Calculated properties

Crystal & Symmetry & System & Theory & Remark & Result & expt. \\
\hline
CuBe31O32 & Fmm2 & - & r²SCAN & the magnetic order is undecided & magnetic moment per atom 0.02 μ_B/atom & - \\
Bi$_2$Ge$_3$O$_9$ & P6$_3$/m & - & HSEsol & - & formation energy from the elements -1.60 eV atom⁻¹ & - \\
Nb$_2$WMo & Fm$\bar{3}$m & - & r²SCAN & - & mean atomic volume 16.7 Å3/atom & - \\
Na$_3$Ag$_3$W$_2$O$_6$F$_6$ & R$\bar{3}$ & - & r2SCAN+rVV10 & - & mean atomic volume 13.2 Å3/atom & volume = 13.63 Å³/atom (diffraction) \\
TaV$_3$C$_2$ & Imma & (2 1 1) surface & r²SCAN & - & surface energy per unit area 2.80 J/m^2 & - \\
RbSm$_2$CuSe$_4$ & Cmcm & - & r²SCAN & - & G 27 GPa; elastic modulus 67 GPa & - \\
InF & Pbcm & (1 0 0) surface & r2SCAN+rVV10 & - & surface energy per unit area 0.23 J/m^2 & - \\
Ni$_4$Ga$_3$Si & Im$\bar{3}$m & - & r²SCAN & - & bulk modulus B 188 GPa & - \\
Sm8Pd7SnSb16 & I-4m2 & no spin & r²SCAN & - & mean atomic volume 24.4 Å3/atom & - \\
Al$_2$GeSe & I$\bar{4}$2d & - & HSE & - & theoretical band-gap energy 1.79 eV & - \\
Hf$_6$Ni$_7$Ga$_{16}$ & Fm$\bar{3}$m & - & r²SCAN & - & bulk modulus B 144 GPa & - \\
BaZnIn & Pnma & - & r²SCAN & - & bulk modulus B 30 GPa & - \\
Hf$_4$PbC$_3$ & P6$_3$/mmc & - & r²SCAN & - & G 120 GPa; elastic modulus 293 GPa & - \\
half-Heusler MgNiSb & F-43m & - & r2SCANh & - & theoretical band-gap energy 0.00 eV & - \\
Sb1 Si1 Te3 & #148 & - & rev-vdW-DF2 & - & theoretical smallest valence-to-conduction band separation at the same k-point 0.34 eV & band gap = 0.6 eV (powder, optical absorption edge) \\
HfV$_3$O$_9$ & Cc & - & r2SCANh & - & formation energy from the elements -2.83 eV atom⁻¹ & - \\